[r2SCAN meta-GGA] La10US16 (space group P-4): V/N = 25 Å^3/atom
[r2SCAN meta-GGA] La3RhGa3 (space group C2/m): V/N = 25 Å^3/atom
[r2SCAN meta-GGA] BaCa3Mg4 (space group P4/mmm): V/N = 34 Å^3/atom
[r2SCAN meta-GGA] Y4Ni3Pd (space group Pm): V/N = 21 Å^3/atom
[r2SCAN meta-GGA] Ca6Ag5Zn (space group Cmmm): V/N = 25 Å^3/atom
[r2SCAN meta-GGA] Ba3Pt2Zn (space group Pnma): V/N = 31 Å^3/atom
[r2SCAN meta-GGA] GaZrF5 (space group P21/c): V/N = 14 Å^3/atom
[r2SCAN+U] MgCrV(PO4)2F2 (space group P1): V/N = 12 Å^3/atom
[r2SCAN meta-GGA] AgNiTe (space group F-43m): V/N = 19 Å^3/atom
[r2SCAN meta-GGA] La9YSn2 (space group P4/mmm): V/N = 34 Å^3/atom
[r2SCAN meta-GGA] Ag2Au5Ga (space group Pbam): V/N = 17 Å^3/atom
[r2SCAN meta-GGA] Dy2OS2 (space group Pnma): V/N = 20 Å^3/atom; vs observed: volume = 19.77 Å³/atom (diffraction)